First-principles data

We ran r2SCAN on BiOSe (space group No. 139) and found that its volume is 20.7 Å³/atom.
We ran r2SCAN on NbO2 (space group P21/c) and found that its volume is 11.7 Å³/atom. Measurements on NbO2 (I41/a) find a volume of 11.68 Å³/atom (diffraction).
We ran r2SCAN on NaO (space group No. 166) and found that its volume is 12.8 Å³/atom. In the lab, NaO (P-62m) shows a volume of 12.48 Å³/atom (diffraction).
When ScRu2Sn (space group Fm-3m) is calculated with r2SCAN, the volume is 16.2 Å³/atom.
We ran rev-vdW-DF2 on CsZr3Te2 (space group P4/mmm) and found that its volume is 27.8 Å³/atom.
We ran r2SCAN on ScRe3Al8 (space group No. 191) and found that its volume is 15.2 Å³/atom.
We ran r2SCAN on litidionite (KNaCuSi4O10) and found that its volume is 13.4 Å³/atom. Measurements on it find a volume of 13.42 Å³/atom (diffraction).
When GeSi2O6 (space group No. 15) is calculated with r2SCAN, the volume is 10.9 Å³/atom.
We ran r2SCAN on ThRu3 (space group Cmcm) and found that its volume is 17.9 Å³/atom.
When Ti2WRu5B2 (space group No. 127) is calculated with r2SCAN, the volume is 12.8 Å³/atom.
When Ni21Cd5In9Sb7 (space group P-6) is calculated with r2SCAN, the volume is 17.0 Å³/atom.
When La4NiBi2 (space group No. 122) is calculated with PBEsol, the volume is 30.2 Å³/atom.